[DFT-LDA] NiClI (space group R3m), sheet, 2 layers: net moment = 0.58 μB per atom
[GGA-PBEsol] orthorhombic ordered ScHf₂.₅Zr₀.₅N (space group Amm2, orthorhombic): mean distance from Hf to its 2 nearest neighbours = 2.205 Å
[PET-OMat-S (machine-learned potential)] Pt₃Te₂SSe₃, 2D sheet (remark: doubtful: the cell and its end members may not have kept one structure): energy of mixing from PtSSe and PtTeSe as such sheets = -2.878 meV/atom
[rev-vdW-DF2] orthorhombic CrSBr (space group Pmmn, orthorhombic), 2D sheet, 1L: ionization potential = 5.97 eV
[GGA-PBEsol] tetragonal ordered Sr₀.₅Ca₀.₅TiO₃ (100) surface (space group I4̄2m, tetragonal), 10.8 Å slab: ionization potential = 6.33 eV
[GGA-PBE] cubic Sn₄Ni₅Co₃V₄ (space group P4̄3m, cubic): energy of formation = -0.06 eV per atom
[r2SCAN meta-GGA] trigonal Sn₂GeSeTe₂ (112̄0) surface (space group P3m1, trigonal), 4.3 Å slab: calculated band gap = 1.10 eV
[HSE06@PBE] trigonal PtK₂C₂ (112̄0) surface (space group P3̄m1, trigonal), 12.7 Å slab: electron affinity = 2.09 eV
[WC] SrH₂, (111) slab, roughly 10 angstroms thick: electron affinity = 2.51 eV
[PET-MAD-S 1.6 (machine-learned potential)] ZrTiSi2 (space group Pmn21), Al substituting for Si (next to 2 Si, 3 Ti and 4 Zr), 1 in 16: substitution energy = 0.80 eV
[PW91] alpha-quartz GeO2 (space group P3221) (remark: doubtful: it includes the strain energy of another functional's geometry): energy of formation = -1.59 eV per atom [expt.: formation enthalpy -131.7 kcal/mol (quartz type)]
[GGA-PBE] hexagonal Hf₂S (101̄0) surface (space group P6₃/mmc, hexagonal), 5.9 Å slab: density of states within about 0.2 eV of the Fermi level = 1.235 states/eV per atom
[GGA-PBE] rhombohedral ordered Sn₀.₂Ge₀.₂Si₀.₆ (space group R3m, rhombohedral): density of states within about 0.4 eV of the Fermi level = 0.056 states/eV per atom
[GGA-PBE] monoclinic Al₃GaSc₂N₆ (space group C2/m, monoclinic): static permittivity = 36.5
[GGA-PBEsol] face-centered cubic Pd: lattice constant a = 3.879 Å, density = 12.11 g/cm³, mean distance to the nearest neighbour = 2.743 Å, mean distance from Pd to its 12 nearest neighbours = 2.743 Å [expt.: a = 3.89 Å (fcc), density 12.02 g/cm³ (cubic, 293 K)]
[MACE-MPA-0 (machine-learned potential)] rhombohedral AgSbO₃ (space group R3̄c, rhombohedral): volume = 12.6 Å³ per atom [expt.: AgSbO3 (Fd-3m): volume 13.44 Å³/atom (298 K, diffraction)]
[GGA-PBE] trigonal AlIn₂P₃ (space group P3̄m1, trigonal), neutral indium vacancy, 24-site supercell: mean outward shift of the defect site's first shell of neighbours = 0.061 Å, largest shift of a host atom = 0.095 Å
[r2SCAN meta-GGA] orthorhombic ordered In₀.₂₅Sc₀.₇₅N (space group Pmm2, orthorhombic), mercury at the scandium position (site 3 of 3), (001) biaxial strain ε = +2% (a {10-10} plane of the underlying hexagonal structure), substituted fraction 1/12 (remark: doubtful: the moment doesn't fit the electron count, so bands are partly filled on this k-mesh): net spin moment of the cell = 0.704 μB, largest spin moment on one atom = 0.177 μB
[r2SCAN meta-GGA] orthorhombic NiFeB₂ (010) surface (space group Pmc2₁, orthorhombic), 3.9 Å slab (remark: doubtful: it includes the strain energy of another functional's geometry): surface energy = 2.87 J/m²
[SevenNet-l3i5+D3(BJ) (machine-learned potential)] InSiGeNbO8 (space group I-4m2): elastic Debye temperature = 552.9 K
[r2SCAN meta-GGA] cubic Pt₃Gd (space group Pm3̄m, cubic): net moment = 1.76 μB per atom
[GGA-PBEsol] orthorhombic NbVO₄ (space group Imm2, orthorhombic), nitrogen at the oxygen position (next to 1 Nb and 1 V), doped with 12.5% nitrogen: lattice constant a = 3.848 Å, lattice constant b = 6.001 Å, lattice constant c = 8.963 Å, mean distance from the doped site to its 2 nearest neighbours = 1.796 Å, change in volume per atom = -1.653 %
[PET-MAD-S 1.6 (machine-learned potential)] triclinic Ti₆CN₅ (space group P1̄, triclinic), neutral titanium vacancy (next to 6 N), 24-atom host supercell, chemical potentials taken from the elemental phases: defect formation energy = 4.00 eV
[GGA-PBE] Cs2O (space group R-3m): volume = 39.1 Å³ per atom [expt.: volume 33.10 Å³/atom (diffraction)]